| Formula | Symmetry | Case | Functional | Remark | Result | expt. |
|---|---|---|---|---|---|---|
| cubic CaZn₂La | Fm-3m, cubic | - | PBEsol | - | electron-phonon coupling parameter 0.454; electron mean free path at 300 K 5.403 nm | - |
| orthorhombic Au₄CuSn | Cmmm, orthorhombic | - | r²SCAN | - | electron-phonon coupling parameter 0.613; electron mean free path at 300 K 7.931 nm | - |
| VW | Fd-3m | - | PBEsol | - | electron-phonon coupling parameter 0.405; electron mean free path at 300 K 8.987 nm | - |
| monoclinic W₃TiN₄ | Pm, monoclinic | - | r²SCAN | doubtful | electron-phonon coupling parameter 0.252; electron mean free path at 300 K 5.487 nm | - |
| orthorhombic Pd₃Au | Pmm2, orthorhombic | - | r²SCAN | - | electron-phonon coupling parameter 0.413; electron mean free path at 300 K 5.707 nm | - |
| FeB-type ZrSi | - | - | r²SCAN | - | electron-phonon coupling parameter 0.152; electron mean free path at 300 K 16.55 nm | - |
| TiTa2Mo3 | Cmm2 | - | r²SCAN | - | electron-phonon coupling parameter 1.428; electron mean free path at 300 K 3.651 nm | - |
| orthorhombic TiZrW₂N₄ | Amm2, orthorhombic | fixed TiNbW₂N₄ cell | r²SCAN | doubtful | electron-phonon coupling parameter 0.103; electron mean free path at 300 K 18.65 nm | - |
| ScRhZnAu | Pmmm | - | r²SCAN | - | electron-phonon coupling parameter 0.309; electron mean free path at 300 K 9.474 nm | - |
| orthorhombic YTiB₄ | Pmma, orthorhombic | (2,2) superlattice | PBEsol | - | electron-phonon coupling parameter 0.312; electron mean free path at 300 K 10.06 nm | - |
| body-centered cubic Mo | - | biaxially strained by -1.6% in the (110) plane | PBEsol | - | electron-phonon coupling parameter 0.423; electron mean free path at 300 K 13.08 nm | unstrained Mo (Im-3m): electron–phonon coupling constant 0.41 (by McMillan's formula, inverted McMillan formula from Tc and the Debye temperature) |
| orthorhombic SnCu | Cmcm, orthorhombic | - | PBEsol | - | electron-phonon coupling parameter 0.433; electron mean free path at 300 K 12.31 nm | - |
| MoNi3 | Pmmm | - | r²SCAN | doubtful | electron-phonon coupling parameter 0.364 | - |
| orthorhombic W₃TiC₄ | Cmm2, orthorhombic | - | PBEsol | - | electron-phonon coupling parameter 0.582; electron mean free path at 300 K 3.249 nm | - |
| orthorhombic RhIr₃ | Cmmm, orthorhombic | - | r²SCAN | - | electron-phonon coupling parameter 0.439; electron mean free path at 300 K 7.249 nm | - |
| cubic TaNb₆Zn | Pm-3, cubic | - | r²SCAN | doubtful | electron-phonon coupling parameter 1.477; electron mean free path at 300 K 1.311 nm | - |
| AgCuSi | F-43m | - | r²SCAN | - | electron-phonon coupling parameter 0.431; electron mean free path at 300 K 10.66 nm | - |
| orthorhombic TiW₂Pt | Ama2, orthorhombic | - | PBEsol | doubtful | electron-phonon coupling parameter 1.189; electron mean free path at 300 K 1.370 nm | - |
| tetragonal Co₂HfSi₂ | I4/mmm, tetragonal | biaxially strained by +1.5% in the (100) plane | r²SCAN | - | electron-phonon coupling parameter 0.227; electron mean free path at 300 K 10.59 nm | - |
| cubic LiAgZn₂ | Fm-3m, cubic | - | r²SCAN | - | electron-phonon coupling parameter 0.517; electron mean free path at 300 K 12.05 nm | - |
| orthorhombic TiRuNiZn | Pmmm, orthorhombic | - | r²SCAN | - | electron-phonon coupling parameter 0.098; electron mean free path at 300 K 23.15 nm | - |
| Ti2GeSi3 | Pmm2 | - | r²SCAN | - | electron-phonon coupling parameter 0.575; electron mean free path at 300 K 5.824 nm | - |
| orthorhombic NbMo₂Ru | Ama2, orthorhombic | - | PBEsol | doubtful | electron-phonon coupling parameter 1.372; electron mean free path at 300 K 1.377 nm | - |
| orthorhombic SrAuZn₂Sn | Imm2, orthorhombic | - | r²SCAN | - | electron-phonon coupling parameter 0.596; electron mean free path at 300 K 5.989 nm | - |
| cubic Sc₆Al₂CO | Fm-3m, cubic | - | r²SCAN | - | electron-phonon coupling parameter 0.200; electron mean free path at 300 K 8.089 nm | - |
| rock-salt TaC | Fm-3m, cubic | +1.6% biaxial strain in (110), no Poisson relaxation | r²SCAN | doubtful | electron-phonon coupling parameter 1.192; electron mean free path at 300 K 2.821 nm | unstrained TaC (Fm-3m): electron–phonon coupling constant 0.62 |
| cubic Hf₂RuRh | Fm-3m, cubic | - | PBEsol | - | electron-phonon coupling parameter 0.538; electron mean free path at 300 K 5.093 nm | - |
| Heusler ScPd2Sn | Fm-3m | - | r²SCAN | - | electron-phonon coupling parameter 0.786; electron mean free path at 300 K 3.675 nm | electron–phonon coupling constant 0.52 (polycrystal, by McMillan's formula, inverted McMillan formula from Tc and the Debye temperature) |
| rhombohedral Ga₂TeSe | R-3m, rhombohedral | sheared by +3% between the [11-20] and [1-100] axes | PBEsol | - | electron-phonon coupling parameter 0.828; electron mean free path at 300 K 5.278 nm | - |
| cubic MgZrZn₂ | Fm-3m, cubic | - | r²SCAN | - | electron-phonon coupling parameter 0.241; electron mean free path at 300 K 12.14 nm | - |
| orthorhombic VSiC₂ | Pmn2₁, orthorhombic | - | r²SCAN | - | electron-phonon coupling parameter 0.656; electron mean free path at 300 K 1.795 nm | - |
| orthorhombic YTi₃ | Cmcm, orthorhombic | - | r²SCAN | - | electron-phonon coupling parameter 0.529; electron mean free path at 300 K 2.423 nm | - |